Calculated properties

Formula; Space group; Case; experimental value; Theory; V/N [A^3/atom]
AlCuTi2; P4/mmm, No. 123; biaxially strained by +1% in the (001) plane; -; PET-OMAD-S (machine-learned potential); 14.8
Pb2TlCsF6; R3, No. 146; -; -; DFT (PBEsol); 20.7
In2AlScO6; R3, No. 146; biaxially strained by +2.4% in the (10-10) plane; -; DFT (PBEsol); 11.6
ordered Ge0.75Si0.25; P-6m2, No. 187; uniaxial strain ∥ [0001]: -1%; -; Tersoff (force field); 21.8
Zn2NaKF6; Fm-3m, No. 225; at 3 gigapascals; -; PBE+D3(BJ); 12.9
B1 RbBr; -; uniaxial strain ∥ [001]: -1%; unstrained RbBr (Fm-3m): volume 40.65 Å³/atom (diffraction); PBE+D3(BJ); 40.0
CoMnTe2; Pmma, No. 51; biaxially strained by -2% in the (001) plane; -; DFT (PBEsol); 17.3
Ti2SrBaO6; I4mm, No. 107; biaxially strained by -2% in the (100) plane; -; PET-OMat-S (machine-learned potential); 12.6
AlInAsP; Pmm2, No. 25; -; -; DFT (PBEsol); 24.0
Al4PAs2Sb; Pmm2, No. 25; -; -; GFN1-xTB (tight binding); 22.3
TaNbP2; Imm2; +1% biaxial strain in the (010) plane; -; DFT (PBEsol); 15.8
InSbSe2Te; R3m, No. 160; biaxially strained by -2% in the (0001) plane; -; PBE+D3(BJ); 27.0
SnGeSe4; P-3m1; +2.4% uniaxial strain along [0001]; -; DFT (LDA); 23.3
B2 CoGa; Pm-3m, No. 221; -; volume 11.98 Å³/atom (diffraction); MACE-MPA-0 (machine-learned potential); 12.0
TaZrC2; Pmm2, No. 25; biaxially strained by -0.5% in the (010) plane; -; DFT (PBE); 12.5
Ta2NiP3F3; Cm, No. 8; -; -; PBE+D3(BJ); 16.0